First-principles data

Within SevenNet-l3i5 (machine-learned potential), wurtzite SiGe (space group P63mc, hexagonal) is found to have an elastic stiffness constant C44 of 34.24 GPa, a Poisson's ratio (Voigt–Reuss–Hill average) of 0.273, an empirically estimated Vickers hardness of 5.816 GPa, a speed of sound (longitudinal, polycrystalline) of 5.686 km/s, a transverse acoustic velocity v_T in polycrystalline form of 3.178 km/s and a θ_D from elastic constants of 376.3 K.
PbZnAc2 (space group Fm-3m, cubic) was studied in PBEsol, where its elastic stiffness constant C44 equals 22.60 GPa, its Poisson's ratio (Voigt–Reuss–Hill average) equals 0.349, its speed of sound (longitudinal, polycrystalline) equals 2.664 km/s, its transverse acoustic velocity v_T in polycrystalline form equals 1.282 km/s and its θ_D from elastic constants equals 135.6 K.
Within PET-OMat-S+D3(BJ) (machine-learned potential), BeCd2SeTe2 (space group P3m1, trigonal) is found to have an elastic stiffness constant C44 of 10.57 GPa, a Poisson's ratio (Voigt–Reuss–Hill average) of 0.353, a speed of sound (longitudinal, polycrystalline) of 3.499 km/s, a transverse acoustic velocity v_T in polycrystalline form of 1.669 km/s and a θ_D from elastic constants of 183.9 K.
Within PBEsol, chalcopyrite cadmium tin arsenide is found to have an elastic stiffness constant C44 of 32.33 GPa, a Poisson's ratio (Voigt–Reuss–Hill average) of 0.311, a speed of sound (longitudinal, polycrystalline) of 3.917 km/s, a transverse acoustic velocity v_T in polycrystalline form of 2.053 km/s and a θ_D from elastic constants of 225.1 K. When CdSnAs2 (I-42d) is measured, the transverse speed of sound is 2.06 km/s and the Debye temperature is 234 K (from data near 4 K, thermal conductivity).
Within PBEsol, PtNi3 (space group Pm-3m) (on the lattice of MnNi3) is found to have an elastic stiffness constant C44 of 191.3 GPa and a maximum spin magnetic moment on a single atom of 0.567 Bohr magnetons.
Within PBE, cadmium selenide (CdSe) (space group P3221, trigonal) is found to have an elastic stiffness constant C44 of 19.03 GPa.
Within SevenNet-0 (machine-learned potential), Al2GaScSb4 (space group P4/mmm, tetragonal) is found to have an elastic stiffness constant C44 of 7.15 GPa and a Poisson's ratio (Voigt–Reuss–Hill average) of 0.356.
Within PBE, Sc3Tl (space group Pm-3m) is found to have an elastic stiffness constant C44 of 32.25 GPa, a Poisson's ratio (Voigt–Reuss–Hill average) of 0.300, a speed of sound (longitudinal, polycrystalline) of 3.998 km/s, a transverse acoustic velocity v_T in polycrystalline form of 2.136 km/s and a θ_D from elastic constants of 248.6 K.
NiIrSi4 (space group R-3m, rhombohedral) was studied in MACE-MPA-0 (machine-learned potential), where its elastic stiffness constant C44 equals 43.00 GPa, its Poisson's ratio (Voigt–Reuss–Hill average) equals 0.397, its speed of sound (longitudinal, polycrystalline) equals 5.639 km/s, its transverse acoustic velocity v_T in polycrystalline form equals 2.331 km/s and its θ_D from elastic constants equals 321.3 K.
GaCuOS (space group P3m1, trigonal) was studied in SevenNet-l3i5 (machine-learned potential), where its elastic stiffness constant C44 equals 20.93 GPa, its Poisson's ratio (Voigt–Reuss–Hill average) equals 0.385, its speed of sound (longitudinal, polycrystalline) equals 4.383 km/s, its transverse acoustic velocity v_T in polycrystalline form equals 1.898 km/s and its θ_D from elastic constants equals 257.4 K.
PtFeMn2 (space group P4/mmm, tetragonal) was studied in SevenNet-0 (machine-learned potential), where its elastic stiffness constant C44 equals 107.6 GPa and its Poisson's ratio (Voigt–Reuss–Hill average) equals 0.279.
Within r2SCAN, GaIn5As5Sb (space group P3m1, trigonal) is found to have an elastic stiffness constant C44 of 22.94 GPa, a Poisson's ratio (Voigt–Reuss–Hill average) of 0.288, an empirically estimated Vickers hardness of 4.108 GPa, a speed of sound (longitudinal, polycrystalline) of 4.076 km/s, a transverse acoustic velocity v_T in polycrystalline form of 2.223 km/s and a θ_D from elastic constants of 241.2 K.
HgCdSSe (space group P3m1, trigonal) was studied in PBEsol (remark: doubtful), where its elastic stiffness constant C44 equals 12.29 GPa, its Poisson's ratio (Voigt–Reuss–Hill average) equals 0.377, its speed of sound (longitudinal, polycrystalline) equals 3.392 km/s, its transverse acoustic velocity v_T in polycrystalline form equals 1.506 km/s and its θ_D from elastic constants equals 168.1 K.
Au (space group Fm-3m) was studied in r2SCAN, where its elastic stiffness constant C44 equals 26.68 GPa. Experiment gives it a C44 of 42 GPa (fcc, 298 K).
4H-carbon was studied in Tersoff (force field), where its elastic stiffness constant C44 equals 537.9 GPa, its Poisson's ratio (Voigt–Reuss–Hill average) equals 0.035, its empirically estimated Vickers hardness equals 86.72 GPa, its speed of sound (longitudinal, polycrystalline) equals 18.40 km/s, its transverse acoustic velocity v_T in polycrystalline form equals 12.77 km/s and its θ_D from elastic constants equals 2319 K. Experiment gives C (Fd-3m) a longitudinal speed of sound of 18.15 km/s (295 K, Voigt-Reuss-Hill average of measured elastic constants) and a transverse speed of sound of 12.35 km/s (295 K, Voigt-Reuss-Hill average of measured elastic constants). Experiment gives C (diamond) a Debye temperature of 2230 K (calorimetric, from low-temperature T^3 law). Experiment gives C (diamond, Fd-3m) a Poisson's ratio of 0.07 (CVD) and a Vickers hardness of 7000 kgf/mm².
Within SevenNet-l3i5 (machine-learned potential), RbAlSiO4 (space group P63) is found to have an elastic stiffness constant C44 of 33.95 GPa, a Poisson's ratio (Voigt–Reuss–Hill average) of 0.237, a speed of sound (longitudinal, polycrystalline) of 6.072 km/s, a transverse acoustic velocity v_T in polycrystalline form of 3.566 km/s and a θ_D from elastic constants of 470.3 K.
GaIn2N3 (space group P3m1, trigonal) was studied in MACE-MPA-0 (machine-learned potential), where its elastic stiffness constant C44 equals 52.61 GPa, its Poisson's ratio (Voigt–Reuss–Hill average) equals 0.290, its empirically estimated Vickers hardness equals 8.977 GPa, its speed of sound (longitudinal, polycrystalline) equals 5.586 km/s, its transverse acoustic velocity v_T in polycrystalline form equals 3.039 km/s and its θ_D from elastic constants equals 412.2 K.
ScYAs2 (space group P4/mmm, tetragonal) was studied in MACE-MPA-0 (machine-learned potential), where its elastic stiffness constant C44 equals 40.40 GPa.
Within GFN1-xTB (tight binding), Al2PAs (space group R3m, rhombohedral) is found to have an elastic stiffness constant C44 of 27.80 GPa, a Poisson's ratio (Voigt–Reuss–Hill average) of 0.294, an empirically estimated Vickers hardness of 4.927 GPa, a speed of sound (longitudinal, polycrystalline) of 6.019 km/s, a transverse acoustic velocity v_T in polycrystalline form of 3.252 km/s and a θ_D from elastic constants of 388.6 K.
Ir9Mo (space group P-6m2, hexagonal) was studied in GFN1-xTB (tight binding), where its elastic stiffness constant C44 equals 21.38 GPa and its Poisson's ratio (Voigt–Reuss–Hill average) equals 0.370.
Within SevenNet-l3i5 (machine-learned potential), TiSiC2 (space group P63mc, hexagonal) is found to have an elastic stiffness constant C44 of 41.31 GPa.
Within r2SCAN, LuH2 (space group Fm-3m) (on the lattice of LaH2) is found to have an elastic stiffness constant C44 of 20.45 GPa, a Poisson's ratio (Voigt–Reuss–Hill average) of -0.073, a speed of sound (longitudinal, polycrystalline) of 2.640 km/s, a transverse acoustic velocity v_T in polycrystalline form of 1.929 km/s and a θ_D from elastic constants of 250.4 K.
Within MACE-MPA-0 (machine-learned potential), In4P2AsSb (space group R3m, rhombohedral) is found to have an elastic stiffness constant C44 of 17.57 GPa, a Poisson's ratio (Voigt–Reuss–Hill average) of 0.330, an empirically estimated Vickers hardness of 3.098 GPa, a speed of sound (longitudinal, polycrystalline) of 4.002 km/s, a transverse acoustic velocity v_T in polycrystalline form of 2.018 km/s and a θ_D from elastic constants of 217.8 K.
AlNiCo2 (space group P-6m2, hexagonal) was studied in MACE-MPA-0 (machine-learned potential), where its elastic stiffness constant C44 equals 73.93 GPa, its Poisson's ratio (Voigt–Reuss–Hill average) equals 0.302, its speed of sound (longitudinal, polycrystalline) equals 6.213 km/s, its transverse acoustic velocity v_T in polycrystalline form equals 3.311 km/s and its θ_D from elastic constants equals 486.4 K.
Within EAM (force field), PdPtFe (space group P3m1, trigonal) (remark: not the ground state) is found to have an elastic stiffness constant C44 of 53.49 GPa, a Poisson's ratio (Voigt–Reuss–Hill average) of 0.365, a speed of sound (longitudinal, polycrystalline) of 4.500 km/s, a transverse acoustic velocity v_T in polycrystalline form of 2.073 km/s and a θ_D from elastic constants of 291.7 K.
Within MACE-MPA-0 (machine-learned potential), Cr3PO7 (space group R3m) is found to have an elastic stiffness constant C44 of 51.40 GPa, a Poisson's ratio (Voigt–Reuss–Hill average) of 0.398, a speed of sound (longitudinal, polycrystalline) of 6.949 km/s, a transverse acoustic velocity v_T in polycrystalline form of 2.865 km/s and a θ_D from elastic constants of 422.3 K.
Ru3Pd (space group Pm-3m, cubic) was studied in PBE+D3(BJ), where its elastic stiffness constant C44 equals 209.3 GPa, its Poisson's ratio (Voigt–Reuss–Hill average) equals 0.254, its speed of sound (longitudinal, polycrystalline) equals 6.527 km/s, its transverse acoustic velocity v_T in polycrystalline form equals 3.746 km/s and its θ_D from elastic constants equals 517.4 K.
cubic niobium monocarbide was studied in LDA, where its elastic stiffness constant C44 equals 189.2 GPa, its Poisson's ratio (Voigt–Reuss–Hill average) equals 0.218, its speed of sound (longitudinal, polycrystalline) equals 8.934 km/s, its transverse acoustic velocity v_T in polycrystalline form equals 5.362 km/s and its θ_D from elastic constants equals 799.9 K. When it is measured, the C44 is 150 GPa (rock salt, single crystal), the Poisson's ratio is 0.229 and the Debye temperature is 790 K (calorimetric, T³ term of the low-temperature heat capacity).
HfZrAlN3 (space group P3m1) was studied in SevenNet-l3i5 (machine-learned potential), where its elastic stiffness constant C44 equals 104.8 GPa, its Poisson's ratio (Voigt–Reuss–Hill average) equals 0.325, its speed of sound (longitudinal, polycrystalline) equals 6.842 km/s, its transverse acoustic velocity v_T in polycrystalline form equals 3.486 km/s and its θ_D from elastic constants equals 524.2 K.
Within PBEsol, MgLiAs (space group P4/nmm, tetragonal) (at the lattice parameters of LiMgSb) is found to have an elastic stiffness constant C44 of 3.80 GPa.
Cd2Rh (space group P4/mmm, tetragonal) was studied in MACE-MPA-0 (machine-learned potential), where its elastic stiffness constant C44 equals 45.28 GPa, its Poisson's ratio (Voigt–Reuss–Hill average) equals 0.288, its speed of sound (longitudinal, polycrystalline) equals 3.735 km/s, its transverse acoustic velocity v_T in polycrystalline form equals 2.038 km/s and its θ_D from elastic constants equals 241.8 K.
SnMg4Ge (space group P4/mmm, tetragonal) was studied in PBE, where its elastic stiffness constant C44 equals 33.28 GPa, its Poisson's ratio (Voigt–Reuss–Hill average) equals 0.222, its speed of sound (longitudinal, polycrystalline) equals 5.171 km/s, its transverse acoustic velocity v_T in polycrystalline form equals 3.092 km/s and its θ_D from elastic constants equals 351.1 K.